Computed values

Within PBEsol, In3GaAs3Bi (space group Amm2) is found to have a density of 6.054 g/cm³, a mean distance to the nearest neighbour of 2.627 Å, a lattice constant a of 4.294 Å, a lattice constant b of 8.719 Å, a lattice constant c of 12.42 Å and a mean distance from the Bi site to its 4 nearest neighbours of 2.810 Å.
Sn4Ge3Pb3 (space group Imm2) was studied in MACE-MPA-0 (machine-learned potential), where its formation energy equals 0.2 eV per atom.
Within HSE06, Al3B5N8 (space group Pm) is found to have a calculated smallest direct gap of 4.111 eV.
Within r2SCAN, YbNaS2 (space group R-3m) (ε_[0001] = -1%, uniaxial) is found to have a volume of 21 Å³ per atom. When unstrained YbNaS2 (R-3m) is measured, the volume is 21.68 Å³/atom (293 K, diffraction).
Ni3Hf2Si4 (space group Cmce) (under biaxial strain of +2% in the (001) plane) was studied in MACE-MPA-0 (machine-learned potential), where its volume equals 14 Å³ per atom.
CsPbCl2Br (space group P4/mmm) was studied in GW (G₀W₀@PBE), where its calculated band gap equals 2.7 eV. Experimentally, CsPbCl2Br (alloy, Pnma) has a band gap of 2.88 eV.
Within PBE, Ta3Zr2HfN6 (space group Pmm2) is found to have a volume of 11 Å³ per atom.
Sn2GeS3 (space group P-3m1) was studied in PBE, where its lowest optical phonon at the zone centre (negative if imaginary) equals -84.41 cm⁻¹.
Ta2HfC3 (space group C2/m) (+3% uniaxial deformation along [010], cell otherwise fixed) was studied in PBE, where its mean distance to the nearest neighbour equals 2.255 Å, its shortest distance from Hf to its first shell of neighbours equals 2.287 Å and its longest distance from Hf to its first shell of neighbours equals 2.327 Å.
Within LDA, VSc2N3 (space group P-3m1) (ε_[11-20] = +1.2%, uniaxial) is found to have a volume of 10 Å³ per atom.
ZrSn4Ge3 (space group P3m1) was studied in SevenNet-l3i5 (machine-learned potential), where its lowest optical phonon at the zone centre (negative if imaginary) equals 19.66 cm⁻¹.
Within PBE, CdZn3O4 (space group Pm) is found to have a density of 5.742 g/cm³, a mean distance to the nearest neighbour of 2.021 Å, a lattice constant a of 5.452 Å, a lattice constant b of 3.355 Å, a lattice constant c of 5.889 Å and a β of the conventional cell of 90.37 °.